Relaxed structures from a DFT study of Pt on Ta's site in Ta3N5 (Cmcm)

They can include metastable forms and reference structures, such as a clean host or a free molecule. Learned potentials proposed many of the starting structures, and made any amorphous part.

A periodic cell (N50PtTa29, charge +2, net moment 1 μB), relaxed in HSE06 with forces of up to 0.42 eV/Å left:
80
Lattice="0 -10.2616 0 0 0 10.2984 -9.6807 -5.1308 0" pbc="T T T"
Ta -7.738 -11.604 0.596
Ta -3.878 -11.63 0.594
Ta -9.623 -6.472 0.613
Ta -5.758 -6.49 0.597
N -5.811 -12.241 0.75
Ta -1.919 -6.514 0.678
N -1.905 -1.967 0.739
N -9.66 -12.233 0.764
N -7.706 -7.096 0.763
N -3.848 -7.116 0.787
N -9.663 -14.901 1.217
N -3.846 -9.783 1.207
N -7.716 -9.749 1.206
N -5.835 -4.654 1.204
N -1.962 -4.63 1.222
Ta -1.977 -3.076 2.537
N -3.878 -2.441 2.54
Ta -9.647 -13.398 2.611
N -7.742 -12.68 2.577
Ta -3.831 -8.29 2.618
Ta -7.661 -8.238 2.576
N -5.749 -7.602 2.601
N -9.66 -7.469 2.584
N -1.906 -7.547 2.562
Ta -5.83 -3.128 2.554
N -3.815 -9.818 3.942
N -7.731 -9.738 3.94
N -5.725 -4.675 3.915
N -1.877 -4.592 3.885
N -9.613 -14.883 3.998
N -5.807 -12.269 4.349
N -7.698 -7.052 4.375
N -0.004 -7.038 4.386
Ta -9.661 -6.536 4.359
Ta -1.884 -6.375 4.414
N -1.957 -2.033 4.374
Ta -3.899 -11.672 4.511
Ta -7.731 -11.62 4.54
N -3.765 -7.202 4.479
Ta -5.737 -6.5 4.533
Ta -3.972 -8.972 5.825
Ta -7.775 -8.842 5.756
Pt -0.018 -8.761 5.771
Ta -5.816 -3.765 5.75
Ta -1.926 -3.692 5.788
N -7.674 -13.332 5.888
N -5.82 -8.354 5.928
N -9.67 -8.041 5.912
N -3.846 -3.179 5.911
N -1.776 -9.668 6.169
N -1.9 -5.662 6.286
N -5.812 -5.633 6.348
N -4.157 -10.822 6.353
N -7.797 -10.687 6.367
N -0.876 -10.521 6.409
N -3.748 -7.821 7.589
N -5.803 -12.989 7.723
Ta -7.748 -12.252 7.662
Ta -3.915 -12.292 7.712
N -7.728 -7.736 7.731
N -0.035 -7.738 7.676
Ta -5.775 -7.127 7.723
N -1.944 -2.742 7.73
Ta -1.885 -6.96 7.827
Ta -0.02 -2.003 7.849
N -7.713 -10.712 9.071
N -3.814 -10.744 9.067
N -9.618 -5.574 9.051
N -5.749 -5.613 9.074
N -1.887 -5.57 9.112
N -7.751 -13.381 9.498
N -9.661 -8.256 9.498
N -5.741 -8.287 9.49
N -3.878 -3.156 9.55
N -1.912 -8.238 9.566
Ta -9.663 -13.967 9.696
Ta -7.68 -8.876 9.661
Ta -3.812 -8.9 9.694
Ta -5.825 -3.745 9.672
Ta -1.964 -3.698 9.722

A periodic cell (N50PtTa29, charge +1, net moment 2 μB), relaxed in HSE06 with forces of up to 0.20 eV/Å left:
80
Lattice="0 -10.2616 0 0 0 10.2984 -9.6807 -5.1308 0" pbc="T T T"
Ta -7.723 -11.632 0.595
Ta -3.865 -11.629 0.606
Ta -9.677 -6.49 0.649
Ta -5.806 -6.5 0.607
Ta -1.95 -6.5 0.598
N 0 -7.1 0.746
N -5.803 -12.242 0.761
N -7.747 -7.107 0.771
N -3.877 -7.112 0.76
N -1.933 -1.975 0.771
N -7.733 -9.783 1.215
N -3.868 -9.78 1.211
N -1.95 -4.65 1.212
N -5.815 -4.65 1.209
N -0.003 -9.767 1.265
Ta -0.008 -8.194 2.51
N -7.755 -12.684 2.575
Ta -7.732 -8.267 2.558
Ta -3.881 -8.255 2.569
N -5.803 -7.584 2.568
N -1.93 -7.545 2.573
Ta -5.819 -3.125 2.567
Ta -1.966 -3.137 2.56
N -3.879 -2.454 2.569
N 0 -2.44 2.58
N -7.767 -9.781 3.941
N -3.877 -9.793 3.921
N -5.806 -4.661 3.922
N -1.915 -4.648 3.939
N -0.005 -9.747 4.032
N -5.811 -12.246 4.377
N -7.741 -7.101 4.372
N -3.873 -7.118 4.378
N -0.003 -7.135 4.432
N -1.939 -1.967 4.374
Ta -7.739 -11.644 4.546
Ta -3.886 -11.643 4.524
Ta -9.677 -6.652 4.519
Ta -5.79 -6.51 4.529
Ta -1.94 -6.511 4.545
Pt -0.002 -8.834 5.726
Ta -7.73 -8.902 5.769
Ta -3.874 -8.91 5.759
Ta -5.812 -3.783 5.762
Ta -1.954 -3.771 5.772
N -7.72 -13.424 5.909
N -5.816 -8.29 5.915
N -1.957 -8.287 5.909
N -9.678 -8.222 5.905
N -3.863 -3.16 5.911
N -3.878 -10.756 6.356
N -7.725 -10.741 6.375
N -9.669 -5.555 6.357
N -5.794 -5.627 6.358
N -1.962 -5.609 6.375
N -9.678 -12.964 7.721
N -5.803 -12.957 7.713
Ta -7.735 -12.287 7.711
Ta -3.865 -12.277 7.719
N -7.757 -7.808 7.726
N -3.874 -7.83 7.712
Ta -1.922 -7.156 7.712
Ta -5.791 -7.147 7.723
N -1.919 -2.677 7.72
Ta -9.668 -7.136 7.791
N -7.744 -10.737 9.077
N -3.868 -10.746 9.074
N -9.677 -5.606 9.107
N -5.803 -5.614 9.075
N -1.928 -5.606 9.076
N -7.742 -13.41 9.534
N -9.678 -8.269 9.547
N -5.806 -8.285 9.53
N -1.935 -8.279 9.533
N -3.869 -3.153 9.528
Ta -7.74 -8.889 9.683
Ta -3.874 -8.893 9.675
Ta -0.002 -8.874 9.658
Ta -5.809 -3.761 9.674
Ta -1.943 -3.757 9.68

A periodic cell (N50PtTa29, net moment 1 μB), relaxed in HSE06:
80
Lattice="0 -10.2616 0 0 0 10.2984 -9.6807 -5.1308 0" pbc="T T T"
Ta -7.726 -11.62 0.594
Ta -3.865 -11.635 0.606
Ta -9.677 -6.501 0.642
Ta -5.807 -6.508 0.607
Ta -1.944 -6.495 0.598
N -9.679 -12.225 0.747
N -5.805 -12.242 0.762
N -7.745 -7.109 0.768
N -3.874 -7.113 0.761
N -1.936 -1.975 0.771
N -7.748 -9.784 1.216
N -3.871 -9.784 1.211
N -5.812 -4.654 1.21
N -1.937 -4.652 1.212
N -0.001 -9.769 1.264
Ta -0.008 -8.205 2.513
N -7.75 -12.693 2.577
Ta -7.758 -8.262 2.564
Ta -3.886 -8.256 2.565
N -5.808 -7.584 2.567
N -1.934 -7.555 2.574
Ta -5.814 -3.124 2.567
Ta -1.942 -3.128 2.566
N -3.873 -2.455 2.57
N 0.001 -2.448 2.572
N -7.754 -9.793 3.94
N -3.868 -9.8 3.921
N -5.808 -4.666 3.922
N -1.922 -4.661 3.938
N -0.003 -9.732 4.016
N -5.802 -12.254 4.375
N -7.742 -7.116 4.377
N -3.88 -7.127 4.375
N -0.002 -7.122 4.431
N -1.933 -1.984 4.376
Ta -7.725 -11.652 4.54
Ta -3.867 -11.655 4.525
Ta -5.805 -6.517 4.524
Ta -1.951 -6.518 4.542
Ta -9.673 -6.593 4.628
Pt -0.002 -8.813 5.708
Ta -7.724 -8.911 5.771
Ta -3.871 -8.924 5.753
Ta -5.81 -3.792 5.763
Ta -1.95 -3.779 5.771
N -7.717 -13.44 5.911
N -9.674 -8.279 5.903
N -5.808 -8.296 5.914
N -1.962 -8.302 5.917
N -3.864 -3.168 5.907
N -7.713 -10.756 6.372
N -3.879 -10.765 6.356
N -9.672 -5.63 6.377
N -5.795 -5.634 6.358
N -1.969 -5.623 6.373
N -9.676 -12.952 7.726
N -5.797 -12.971 7.714
Ta -7.732 -12.298 7.706
Ta -3.856 -12.286 7.719
N -7.743 -7.838 7.729
N -3.877 -7.843 7.721
Ta -5.799 -7.156 7.723
Ta -1.925 -7.167 7.71
Ta -9.672 -7.079 7.712
N -1.927 -2.695 7.719
N -7.742 -10.743 9.075
N -3.867 -10.749 9.074
N -9.677 -5.6 9.113
N -5.803 -5.617 9.075
N -1.929 -5.61 9.075
N -7.739 -13.417 9.533
N -5.808 -8.286 9.537
N -1.934 -8.284 9.534
N -3.866 -3.155 9.532
N -9.679 -8.264 9.551
Ta -7.758 -8.882 9.664
Ta -3.877 -8.893 9.671
Ta 0 -8.88 9.663
Ta -5.807 -3.763 9.675
Ta -1.926 -3.754 9.669

A periodic cell (N50PtTa29, charge -1), relaxed in HSE06:
80
Lattice="0 -10.2616 0 0 0 10.2984 -9.6807 -5.1308 0" pbc="T T T"
Ta -7.746 -11.629 0.607
Ta -3.866 -11.638 0.611
Ta -9.679 -6.502 0.633
Ta -5.81 -6.508 0.614
Ta -1.928 -6.499 0.607
N -0.001 -7.105 0.744
N -5.81 -12.242 0.762
N -7.747 -7.106 0.766
N -3.873 -7.109 0.76
N -1.94 -1.975 0.767
N -7.759 -9.784 1.218
N -3.873 -9.784 1.213
N -0.007 -9.775 1.241
N -5.814 -4.653 1.214
N -1.927 -4.651 1.218
N -7.752 -12.679 2.579
Ta -7.774 -8.256 2.575
Ta -0.016 -8.254 2.586
Ta -3.889 -8.247 2.564
N -5.818 -7.58 2.564
N -1.938 -7.549 2.575
Ta -5.822 -3.116 2.571
Ta -1.936 -3.122 2.576
N -3.872 -2.449 2.57
N -0.005 -2.443 2.564
N -7.758 -9.79 3.936
N -3.878 -9.794 3.917
N -0.005 -9.741 3.93
N -5.805 -4.661 3.921
N -1.928 -4.66 3.936
N -5.793 -12.246 4.369
N -7.753 -7.103 4.374
N -3.891 -7.118 4.366
N -0.003 -7.095 4.447
N -1.927 -1.976 4.38
Ta -7.723 -11.654 4.546
Ta -3.855 -11.649 4.527
Ta -5.819 -6.513 4.529
Ta -9.675 -6.453 4.596
Ta -1.956 -6.52 4.552
Ta -3.879 -8.917 5.743
Ta -7.746 -8.896 5.761
Pt -0.002 -8.78 5.761
Ta -5.803 -3.784 5.757
Ta -1.928 -3.76 5.761
N -7.688 -13.434 5.9
N -9.673 -8.286 5.912
N -5.817 -8.28 5.912
N -1.993 -8.299 5.914
N -3.853 -3.15 5.908
N -3.875 -10.757 6.361
N -7.701 -10.746 6.373
N -9.672 -5.613 6.392
N -5.789 -5.625 6.361
N -1.972 -5.613 6.373
N -5.786 -12.966 7.723
N -9.673 -12.938 7.714
Ta -7.72 -12.293 7.696
Ta -3.85 -12.282 7.717
N -7.739 -7.838 7.736
N -3.886 -7.838 7.731
Ta -5.8 -7.152 7.722
Ta -1.932 -7.165 7.698
Ta -9.668 -7.089 7.7
N -1.925 -2.694 7.727
N -7.741 -10.745 9.073
N -3.866 -10.745 9.077
N -9.675 -5.602 9.102
N -5.807 -5.615 9.076
N -1.934 -5.614 9.072
N -7.738 -13.418 9.526
N -5.81 -8.287 9.543
N -1.934 -8.285 9.526
N -3.864 -3.157 9.536
N 0.001 -3.141 9.544
Ta -9.679 -14.015 9.677
Ta -7.76 -8.889 9.666
Ta -3.878 -8.888 9.672
Ta -5.806 -3.76 9.677
Ta -1.926 -3.763 9.671

A periodic cell (N50PtTa29, charge -2, net moment 1 μB), relaxed in HSE06 with forces of up to 0.15 eV/Å left:
80
Lattice="0 -10.2616 0 0 0 10.2984 -9.6807 -5.1308 0" pbc="T T T"
Ta -7.741 -11.625 0.613
Ta -3.861 -11.629 0.627
Ta -9.678 -6.487 0.62
Ta -5.814 -6.501 0.627
Ta -1.931 -6.5 0.621
N 0 -7.087 0.746
N -5.803 -12.234 0.775
N -7.751 -7.096 0.777
N -3.881 -7.103 0.775
N -1.936 -1.965 0.78
N -7.753 -9.782 1.231
N -3.882 -9.777 1.231
N 0.001 -9.763 1.198
N -1.934 -4.651 1.229
N -5.803 -4.646 1.229
N -7.745 -12.68 2.587
Ta -7.782 -8.261 2.585
Ta -0.015 -8.251 2.574
Ta -3.896 -8.239 2.581
N -5.824 -7.574 2.575
N -1.943 -7.551 2.583
Ta -5.817 -3.108 2.583
Ta -1.93 -3.128 2.587
N -0.005 -2.477 2.559
N -3.866 -2.438 2.579
N -0.011 -9.832 3.76
N -7.764 -9.795 3.949
N -3.879 -9.78 3.935
N -1.924 -4.664 3.947
N -5.809 -4.647 3.934
N -5.785 -12.228 4.371
N -7.755 -7.097 4.382
N -3.899 -7.095 4.367
N -0.002 -7.127 4.432
N -1.925 -1.973 4.386
Ta -3.847 -11.634 4.54
Ta -5.827 -6.499 4.542
Ta -7.727 -11.671 4.567
Ta -1.953 -6.538 4.58
Ta -9.675 -6.438 4.581
Pt -0.001 -8.885 5.654
Ta -7.752 -8.9 5.764
Ta -3.883 -8.885 5.768
Ta -5.794 -3.753 5.777
Ta -1.92 -3.767 5.762
N -7.646 -13.377 5.931
N -9.673 -8.329 5.926
N -5.823 -8.263 5.921
N -2.035 -8.239 5.94
N -3.847 -3.135 5.917
N -7.697 -10.737 6.39
N -3.862 -10.743 6.375
N -9.673 -5.651 6.389
N -5.8 -5.611 6.375
N -1.968 -5.604 6.393
Ta -7.732 -12.292 7.706
Ta -3.848 -12.27 7.725
N -7.737 -7.842 7.75
Ta -1.919 -7.16 7.719
Ta -9.67 -7.103 7.699
Ta -5.805 -7.14 7.729
N -1.927 -2.7 7.741
N -5.769 -12.962 7.751
N -9.675 -12.845 7.832
N -3.902 -7.836 7.762
N -7.719 -10.735 9.09
N -3.869 -10.738 9.089
N -9.677 -5.602 9.087
N -5.805 -5.606 9.09
N -1.956 -5.604 9.093
N -7.722 -13.416 9.544
N -1.95 -8.287 9.547
N -9.679 -8.274 9.555
N -5.818 -8.274 9.563
N -3.857 -3.143 9.557
Ta -7.758 -8.884 9.677
Ta -3.887 -8.883 9.685
Ta -0.001 -8.867 9.652
Ta -5.799 -3.752 9.688
Ta -1.928 -3.755 9.681

A periodic cell (N50PtTa29, charge -3), relaxed in HSE06 with forces of up to 0.13 eV/Å left:
80
Lattice="0 -10.2616 0 0 0 10.2984 -9.6807 -5.1308 0" pbc="T T T"
Ta -3.856 -11.627 0.645
Ta -5.813 -6.496 0.635
Ta -1.942 -6.486 0.611
Ta 0.001 -1.354 0.571
Ta -7.75 -11.645 0.674
N -5.797 -12.226 0.783
N -7.756 -7.095 0.797
N -3.887 -7.098 0.777
N -0.023 -7.092 0.765
N -1.926 -1.941 0.795
N -9.554 -14.902 1.137
N -3.89 -9.773 1.243
N -5.79 -4.646 1.242
N -1.938 -4.638 1.224
N -7.759 -9.786 1.253
N -7.745 -12.727 2.554
Ta -7.787 -8.262 2.595
Ta -0.079 -8.327 2.564
Ta -3.896 -8.246 2.589
N -5.812 -7.567 2.585
N -1.96 -7.533 2.583
Ta -5.837 -3.118 2.587
Ta -1.953 -3.148 2.598
N -0.019 -2.516 2.571
N -3.877 -2.432 2.583
N -0.506 -9.951 3.606
N -3.902 -9.773 3.948
N -1.921 -4.684 3.947
N -7.75 -9.811 3.955
N -5.817 -4.637 3.964
N -7.751 -7.096 4.344
N -9.645 -12.329 4.377
N -5.812 -12.237 4.393
N -3.888 -7.091 4.386
N -1.977 -2.015 4.412
Ta -5.835 -6.499 4.544
Ta -0.048 -1.343 4.493
Ta -7.744 -11.673 4.622
Ta -3.878 -11.617 4.558
Ta -1.936 -6.574 4.601
Pt -9.24 -14.219 5.225
Ta -7.753 -8.896 5.759
Ta -3.861 -8.846 5.796
Ta -1.929 -3.768 5.757
Ta -5.803 -3.749 5.816
N -5.824 -8.246 5.912
N -0.001 -3.208 5.89
N -3.873 -3.148 5.942
N -2.035 -8.181 5.981
N -7.663 -13.325 6.084
N -9.364 -5.684 6.278
N -7.723 -10.711 6.411
N -3.852 -10.731 6.384
N -5.805 -5.608 6.39
N -1.938 -5.597 6.4
Ta -9.625 -7.051 7.632
Ta -3.838 -12.252 7.739
N -7.734 -7.844 7.742
Ta -1.9 -7.163 7.695
Ta -5.813 -7.138 7.736
N -1.912 -2.661 7.722
N -5.752 -12.95 7.79
Ta -7.757 -12.253 7.802
N -3.93 -7.852 7.78
N -9.673 -12.709 7.964
N -0.056 -0.455 9.04
N -7.703 -10.711 9.139
N -3.877 -10.727 9.103
N -5.806 -5.598 9.099
N -1.983 -5.581 9.105
N -9.67 -8.254 9.539
N -7.709 -13.412 9.58
Ta -0.014 -8.841 9.633
N -5.832 -8.261 9.577
N -1.966 -8.293 9.554
N -3.841 -3.128 9.573
Ta -7.763 -8.874 9.708
Ta -3.895 -8.872 9.689
Ta -5.789 -3.737 9.688
Ta -1.917 -3.744 9.671

A periodic cell (N50PtTa29, charge -2, net moment 1 μB), relaxed in HSE06 with forces of up to 0.18 eV/Å left:
80
Lattice="0 -10.2616 0 0 0 10.2984 -9.6807 -5.1308 0" pbc="T T T"
Ta -7.737 -11.626 0.616
Ta -3.86 -11.63 0.63
Ta -9.677 -6.483 0.613
Ta -5.811 -6.502 0.63
Ta -1.933 -6.494 0.618
N -0.001 -7.086 0.749
N -5.802 -12.234 0.777
N -7.75 -7.094 0.781
N -3.878 -7.103 0.774
N -1.931 -1.958 0.785
N -9.664 -14.891 1.186
N -7.755 -9.782 1.232
N -3.887 -9.777 1.233
N -5.8 -4.648 1.231
N -1.936 -4.648 1.231
N -7.743 -12.688 2.584
Ta -7.782 -8.261 2.585
Ta -3.893 -8.242 2.578
Ta -0.017 -8.245 2.569
N -5.82 -7.571 2.577
N -1.945 -7.549 2.586
Ta -5.816 -3.111 2.582
Ta -1.93 -3.128 2.587
N -0.005 -2.489 2.565
N -3.867 -2.436 2.581
N -0.055 -9.852 3.715
N -7.755 -9.796 3.95
N -3.87 -9.781 3.935
N -1.927 -4.667 3.947
N -5.811 -4.648 3.938
N -5.789 -12.233 4.376
N -7.755 -7.093 4.38
N -3.896 -7.103 4.378
N -0.002 -7.128 4.425
N -1.931 -1.978 4.392
Ta -3.852 -11.632 4.543
Ta -5.826 -6.5 4.543
Ta -7.727 -11.668 4.572
Ta -1.955 -6.534 4.578
Ta 0 -1.314 4.572
Pt -9.665 -14.025 5.614
Ta -7.754 -8.902 5.766
Ta -3.884 -8.888 5.771
Ta -5.792 -3.76 5.781
Ta -1.922 -3.765 5.761
N -7.657 -13.376 5.943
N -9.675 -8.334 5.921
N -5.823 -8.265 5.919
N -3.852 -3.139 5.921
N -2.022 -8.242 5.951
N -7.703 -10.738 6.391
N -3.868 -10.746 6.377
N -9.656 -5.652 6.375
N -5.803 -5.615 6.378
N -1.97 -5.605 6.393
Ta -7.738 -12.288 7.724
Ta -3.847 -12.273 7.729
N -7.738 -7.841 7.746
Ta -1.913 -7.157 7.717
Ta -9.668 -7.099 7.692
Ta -5.806 -7.144 7.731
N -1.926 -2.697 7.74
N -5.768 -12.971 7.752
N -3.906 -7.846 7.757
N -9.674 -12.801 7.871
N -7.709 -10.73 9.095
N -3.868 -10.737 9.091
N -5.801 -5.608 9.09
N -1.96 -5.598 9.097
N -0.005 -0.47 9.079
N -7.719 -13.418 9.55
N -1.951 -8.288 9.547
N -9.678 -8.271 9.553
N -5.819 -8.272 9.566
N -3.856 -3.139 9.563
Ta -7.757 -8.88 9.68
Ta -3.887 -8.882 9.683
Ta -0.001 -8.866 9.653
Ta -5.798 -3.754 9.686
Ta -1.927 -3.753 9.682

A periodic cell (N50PtTa29, charge +1), relaxed in HSE06 with forces of up to 0.18 eV/Å left:
80
Lattice="0 -10.2616 0 0 0 10.2984 -9.6807 -5.1308 0" pbc="T T T"
Ta -7.725 -11.606 0.595
Ta -3.876 -11.624 0.599
Ta -5.807 -6.495 0.599
Ta -1.96 -6.478 0.601
Ta -0.003 -1.36 0.632
N -0.006 -7.075 0.74
N -5.812 -12.233 0.758
N -7.748 -7.098 0.761
N -3.88 -7.104 0.756
N -1.943 -1.965 0.763
N -7.74 -9.765 1.209
N -3.872 -9.774 1.204
N -5.821 -4.644 1.204
N -1.958 -4.633 1.205
N -0.005 -9.76 1.257
Ta -0.012 -8.182 2.463
N -7.754 -12.684 2.566
Ta -3.886 -8.256 2.566
Ta -7.751 -8.249 2.552
N -5.803 -7.572 2.567
N -1.943 -7.544 2.564
Ta -5.825 -3.123 2.563
Ta -1.96 -3.114 2.559
N -3.89 -2.443 2.568
N -0.005 -2.43 2.575
N -7.764 -9.779 3.933
N -3.869 -9.793 3.924
N -5.816 -4.661 3.923
N -1.924 -4.646 3.929
N -0.01 -9.751 4.01
N -5.83 -12.263 4.393
N -7.733 -7.113 4.379
N -3.864 -7.134 4.399
N -0.006 -7.137 4.394
N -1.958 -1.98 4.378
Ta -7.742 -11.632 4.524
Ta -3.887 -11.647 4.516
Ta -5.798 -6.514 4.515
Ta -1.944 -6.499 4.524
Ta -9.677 -6.657 4.61
Pt -0.006 -8.86 5.622
Ta -7.72 -8.909 5.773
Ta -3.875 -8.917 5.769
Ta -5.813 -3.785 5.766
Ta -1.964 -3.777 5.772
N -7.806 -13.419 5.925
N -5.794 -8.317 5.91
N -1.881 -8.283 5.919
N -3.889 -3.186 5.903
N 0 -3.145 5.895
N -9.677 -5.628 6.34
N -5.811 -5.63 6.35
N -3.887 -10.761 6.351
N -7.729 -10.748 6.365
N -1.97 -5.616 6.364
N -5.826 -12.965 7.687
Ta -7.756 -12.271 7.727
Ta -3.872 -12.278 7.718
N -7.744 -7.815 7.712
N -3.858 -7.834 7.69
N -0.002 -7.813 7.74
Ta -9.677 -7.063 7.707
Ta -5.798 -7.146 7.72
Ta -1.912 -7.135 7.732
N -1.939 -2.677 7.704
N -7.755 -10.725 9.074
N -3.878 -10.74 9.068
N -5.805 -5.608 9.068
N -1.924 -5.593 9.073
N -0.005 -0.456 9.101
N -7.746 -13.4 9.538
N -5.806 -8.275 9.521
N -1.942 -8.268 9.539
N -3.88 -3.144 9.519
N -0.004 -3.114 9.532
Ta -0.007 -8.865 9.642
Ta -7.761 -8.862 9.66
Ta -3.875 -8.886 9.67
Ta -5.818 -3.756 9.672
Ta -1.935 -3.732 9.665

A periodic cell (N50PtTa29, charge +3), relaxed in DD-RSH-CAM:
80
Lattice="0 -10.2616 0 0 0 10.2984 -9.6807 -5.1308 0" pbc="T T T"
Ta -7.738 -11.624 0.588
Ta -3.881 -11.638 0.593
Ta -9.612 -6.488 0.618
Ta -5.744 -6.487 0.6
N -5.814 -12.253 0.747
Ta -1.921 -6.514 0.679
N -1.905 -1.978 0.735
N -9.662 -12.257 0.768
N -7.69 -7.105 0.755
N -3.838 -7.122 0.785
N -9.653 -14.918 1.214
N -7.674 -9.773 1.197
N -3.833 -9.791 1.21
N -5.833 -4.654 1.2
N -1.98 -4.638 1.224
Ta -7.619 -8.265 2.544
N -9.65 -7.519 2.53
Ta -2.006 -3.091 2.528
N -3.884 -2.446 2.544
Ta -9.652 -13.412 2.628
N -7.752 -12.693 2.583
Ta -3.812 -8.299 2.618
N -5.729 -7.612 2.586
N -1.902 -7.547 2.565
Ta -5.835 -3.129 2.557
N -7.751 -9.745 3.934
N -5.717 -4.662 3.907
N -1.867 -4.577 3.891
N -9.633 -14.915 4.014
N -3.779 -9.805 3.955
Ta -9.627 -6.578 4.238
N -7.68 -7.065 4.331
N -5.81 -12.258 4.353
N -0.013 -7.067 4.388
Ta -1.886 -6.36 4.412
N -1.941 -1.996 4.368
Ta -3.896 -11.659 4.519
Ta -7.734 -11.622 4.527
N -3.769 -7.192 4.487
Ta -5.741 -6.476 4.512
Ta -7.809 -8.842 5.736
Ta -4.071 -8.927 5.816
Pt -0.006 -8.772 5.794
Ta -5.815 -3.757 5.76
Ta -1.926 -3.663 5.789
N -7.678 -13.334 5.882
N -5.867 -8.353 5.913
N -9.666 -7.948 5.895
N -3.838 -3.17 5.902
N -1.785 -9.661 6.266
N -5.82 -5.634 6.332
N -1.889 -5.639 6.282
N -4.13 -10.809 6.356
N -7.833 -10.68 6.36
N -0.991 -10.402 6.652
N -3.737 -7.816 7.543
N -5.8 -12.986 7.713
Ta -3.917 -12.285 7.707
Ta -7.755 -12.244 7.653
N -7.713 -7.75 7.742
N -0.041 -7.714 7.658
Ta -5.78 -7.107 7.737
N -1.937 -2.751 7.736
Ta -1.882 -6.924 7.824
Ta -9.67 -7.181 7.904
N -9.623 -5.589 9.039
N -7.704 -10.724 9.067
N -3.806 -10.748 9.071
N -5.747 -5.612 9.069
N -1.89 -5.563 9.122
N -7.758 -13.387 9.485
N -9.646 -8.288 9.515
N -5.72 -8.289 9.48
N -1.908 -8.245 9.544
N -3.886 -3.156 9.547
Ta -9.666 -13.969 9.719
Ta -7.646 -8.893 9.658
Ta -3.799 -8.909 9.708
Ta -5.832 -3.74 9.67
Ta -1.983 -3.694 9.722

A periodic cell (N50PtTa29, charge +2, net moment 1 μB), relaxed in DD-RSH-CAM with forces of up to 0.34 eV/Å left:
80
Lattice="0 -10.2616 0 0 0 10.2984 -9.6807 -5.1308 0" pbc="T T T"
Ta -7.739 -11.604 0.596
Ta -3.879 -11.631 0.597
Ta -9.623 -6.473 0.619
Ta -5.757 -6.488 0.599
Ta -1.918 -6.516 0.681
N -1.905 -1.97 0.738
N -9.66 -12.233 0.765
N -5.812 -12.244 0.75
N -7.706 -7.096 0.763
N -3.848 -7.117 0.788
N -9.663 -14.902 1.216
N -7.712 -9.752 1.206
N -3.846 -9.784 1.207
N -5.832 -4.654 1.205
N -1.962 -4.632 1.221
Ta -1.98 -3.076 2.536
N -3.878 -2.44 2.539
Ta -9.647 -13.398 2.616
N -7.741 -12.684 2.577
Ta -3.833 -8.291 2.62
Ta -7.659 -8.241 2.577
N -5.751 -7.602 2.599
N -9.66 -7.467 2.585
N -1.909 -7.549 2.561
Ta -5.83 -3.128 2.555
N -3.818 -9.816 3.944
N -7.724 -9.739 3.941
N -5.727 -4.673 3.916
N -1.881 -4.589 3.883
N -9.598 -14.885 3.997
N -5.804 -12.266 4.346
N -7.697 -7.056 4.373
N -0.006 -7.028 4.369
Ta -9.659 -6.537 4.358
Ta -1.887 -6.369 4.41
N -1.958 -2.035 4.372
Ta -3.898 -11.668 4.512
Ta -7.736 -11.623 4.539
N -3.769 -7.199 4.475
Ta -5.74 -6.495 4.53
Ta -3.992 -8.966 5.826
Ta -7.781 -8.844 5.754
Pt -0.002 -8.774 5.776
Ta -5.81 -3.76 5.753
Ta -1.926 -3.692 5.788
N -7.66 -13.319 5.891
N -5.826 -8.355 5.928
N -9.67 -8.041 5.915
N -3.844 -3.175 5.913
N -1.766 -9.685 6.162
N -1.9 -5.664 6.284
N -5.813 -5.632 6.346
N -4.145 -10.817 6.356
N -7.808 -10.686 6.368
N -0.882 -10.532 6.396
N -3.746 -7.82 7.58
N -5.799 -12.986 7.727
Ta -7.752 -12.25 7.659
Ta -3.915 -12.289 7.715
N -7.725 -7.735 7.733
N -0.036 -7.733 7.675
Ta -5.778 -7.122 7.725
N -1.943 -2.742 7.73
Ta -1.885 -6.957 7.828
Ta -0.017 -2.008 7.858
N -7.711 -10.712 9.072
N -3.819 -10.744 9.07
N -9.624 -5.575 9.053
N -5.752 -5.611 9.075
N -1.889 -5.57 9.113
N -7.753 -13.382 9.496
N -9.659 -8.26 9.498
N -5.739 -8.285 9.489
N -1.913 -8.238 9.565
N -3.878 -3.156 9.55
Ta -9.664 -13.968 9.697
Ta -7.675 -8.878 9.662
Ta -3.812 -8.902 9.697
Ta -5.826 -3.744 9.671
Ta -1.966 -3.699 9.722
